First-principles data

indium gallium oxide InGaO3 [R-3, rhombohedral] / a calculation of effective masses (r2SCAN on HSE06's structure, without spin-orbit coupling) / smallest principal effective mass of holes: 2.10 m0 / effective hole mass mh* along the direction of largest mass: 3.07 m0 / splitting between the top two valence bands at the VBM: 0.21 eV / smallest vertical gap to the next band up among states near the conduction band edge: 3.90 eV / closest approach in energy of the top valence band to the next lower band around the VBM: 0.03 eV / magnitude of the exchange splitting of the conduction band edge: 0.00 eV
hafnium ruthenium hydride HfRuH3 [Cmcm, orthorhombic], element: H / PET-OMat, harmonic (on a structure that the potential relaxed and DFT didn't) / wavenumber of the lowest-lying q = 0 optical phonon computed with an ML potential (negative for an unstable mode): 83 cm^-1 / highest zone-centre mode wavenumber from an ML force field neglecting LO/TO splitting: 1705 cm^-1 / minimum phonon frequency over cell-doubling q-points with a machine-learned interatomic potential (negative values denote imaginary frequencies): 63 cm^-1 / imaginary soft-mode frequency from an ML potential (most negative value, 0 if none): 0 cm^-1 / upper limit of the phonon spectrum predicted by an ML potential: 1733 cm^-1 / MLIP-predicted mean phonon wavenumber: 710 cm^-1
intermetallic Ca2Pd2Ag [Immm, orthorhombic] / r2SCAN / density: 6.11 g cm⁻³ / energy relative to competing phases: -36 meV/atom / cohesive energy: 3.66 eV per atom / density of states at the Fermi energy: 0.30 per eV per atom
barium aluminum hydride BaAlH5 [P21, monoclinic] / r2SCAN / density: 3.39 g cm⁻³ / cohesive energy: 2.91 eV per atom
lithium strontium antimonide Li4SrSb2 [R-3m, rhombohedral] / r2SCAN+rVV10 with independent particles and HSE06's gap, where absorption reaches 1 per μm (remark: by direct transitions alone, 1.16 eV above the indirect gap) / photon energy at which the absorption coefficient reaches 1 μm⁻¹: 2.33 eV
MgAl2Se2S2 [R-3m] / r2SCAN+rVV10 / ΔEf: -1.28 eV per atom
CsZnCl3 [R3m] / r2SCAN / density: 3.36 g cm⁻³ / energy relative to competing phases: 63 meV/atom / cohesive energy: 2.95 eV per atom
scandium ruthenium carbide ScRu3C [Pm-3m, cubic] / r2SCAN / ΔEf: -0.30 eV per atom
C3Lu2N6 [C2/m, monoclinic] / rev-vdW-DF2 / ΔEf: -0.83 eV per atom
rubidium scandium selenide RbSc4Se5 [R3m, rhombohedral] / r2SCAN+rVV10, for the best-conducting or the mean polarisation / energy ħω_pl of the lowest plasma resonance (highest-conductivity or mean polarisation): 1.82 eV
KBiOCl2 [Cmcm] / r2SCAN / net magnetization: 0.00 μB/atom
cubic CdO6Sr2W / r2SCAN / density: 6.77 g cm⁻³ / energy relative to competing phases: 69 meV/atom / cohesive energy: 5.53 eV per atom
YAuPb [F-43m] / PBE / V/N: 26.8 Å3/atom; vs observed: volume 25.39 Å³/atom (diffraction)
Y3CH2Cl2 [P3m1, trigonal] / PBE / ΔEf: -1.21 eV per atom
chalcopyrite As2SnZn [I-42d, tetragonal] / r2SCAN / density: 5.48 g cm⁻³ / energy relative to competing phases: -94 meV/atom / cohesive energy: 2.88 eV per atom; vs observed: density 5.53 g/cm³ (chalcopyrite, pycnometric)
PS3Y3 [Pm-3m, cubic], temperature: 300 / Boltzmann equation in PET-MAD, on a structure that the potential relaxed and DFT didn't / isotropic average of the lattice thermal conductivity κl at 300 K from MLP-based BTE calculations: 9.55 W/(m·K) / MLIP-BTE lattice thermal conductivity κL in the best-conducting direction at 300 K: 9.55 W/(m·K) / LTC in the most thermally resistive direction at 300 K from the phonon Boltzmann equation with MLIP force constants: 9.55 W/(m·K) / MLIP-based Boltzmann-transport lattice thermal conductivity anisotropy (highest/lowest direction) at 300 K: 1.00 / κL,avg (300 K, isotopically pure, BTE, MLIP): 9.57 W/(m·K) / MLIP-BTE average phonon linewidth normalized by frequency at 300 K: 1.9 %